DFT results

| compound | symmetry | method | result | observed |
|---|---|---|---|---|
| KBaBi | Pnma, no. 62 | hybrid DFT (HSE06) | calculated least direct gap 0.83 eV; density 4.94 g/cm³; energy above competing phases 36 meV/atom | - |
| Pb₂MgTeO₆ | R3, no. 146 | hybrid DFT (HSE06) | calculated least direct gap 4.38 eV | - |
| KAgCrO₄ | P6₃, no. 173 | hybrid DFT (HSE06) | calculated least direct gap 3.55 eV | - |
| SbSBr | Pnma | hybrid DFT (HSE06) | calculated least direct gap 2.57 eV | optical gap 2.2 eV (approximate, light absorption) |
| ZrSeS₂ | P2₁/m, no. 11 | HSE06+D3 | calculated least direct gap 1.61 eV; density 4.77 g/cm³; energy above competing phases -8 meV/atom | - |
| K₃TaF₈ | P6₃mc, no. 186 | hybrid DFT (HSE06) | calculated least direct gap 6.14 eV; calculated band gap with spin-orbit coupling 6.08 eV; density 3.90 g/cm³; energy above competing phases -2 meV/atom | - |
| NaZnZr₂F₁₁ | C2/m, no. 12 | hybrid DFT (HSE06) | calculated least direct gap 8.29 eV | - |
| Na₂AuBi | Cmcm, no. 63 | hybrid DFT (HSE06) | calculated least direct gap 0.67 eV | - |
| pyrite-type CdSe₂ | - | hybrid DFT (HSE06) | calculated least direct gap 1.72 eV | - |
| Cs2CdTe2 | Pbam | r²SCAN+rVV10 | calculated least direct gap 2.07 eV | - |
| Li2B2S5 | Cmcm | hybrid DFT (HSE06) | calculated least direct gap 3.50 eV | - |
| Pb2SnBrF5 | Cm | hybrid DFT (HSE06) | calculated least direct gap 3.87 eV | - |
| GaAlSe₂ | R3m, no. 160 | hybrid DFT (HSE06) | calculated least direct gap 2.38 eV | - |
| BiO(HCO2) | P21/m | hybrid DFT (HSE06) | calculated least direct gap 4.46 eV | - |
| AlICl₆ | P2₁, no. 4 | hybrid DFT (HSE06) | calculated least direct gap 3.43 eV | - |
| rock-salt BaO | Fm3̄m, no. 225 | hybrid DFT (HSE06) | calculated least direct gap 3.32 eV | smallest direct gap 3.98 eV (NaCl type, single crystal, 2 K, direct gap at X point) |
| LiLaTe2 | P21/c | r²SCAN+rVV10 | calculated least direct gap 1.57 eV | - |
| CsLu(CO3)2 | I-4m2 | hybrid DFT (HSE06) | calculated least direct gap 7.02 eV; density 4.15 g/cm³; energy above competing phases 10 meV/atom | - |
| LiSr₂AgH₆ | Fm3̄m, no. 225 | hybrid DFT (HSE06) | calculated least direct gap 1.54 eV | - |
| Cu2FeGaTe4 | P-4m2 | hybrid DFT (HSE06) | calculated least direct gap 1.00 eV | - |
| CuIn₂Te₃Br | P1, no. 1 | hybrid DFT (HSE06) | calculated least direct gap 1.57 eV | - |
| CdGa₂Se₄ | R3̄m, no. 166 | r²SCAN+D4 | calculated least direct gap 0.27 eV | CdGa2Se4 (thiogallate, I-4): smallest direct gap 2.32 eV (300 K, allowed transition, optical) |
| K₂PdCl₄ | P4/mmm, no. 123 | hybrid DFT (HSE06) | calculated least direct gap 3.12 eV | optical gap 1.83 eV (single crystal, 8 K, optical absorption) |
| BeAuScS3 | P3m1 | hybrid DFT (HSE06) | calculated least direct gap 2.49 eV | - |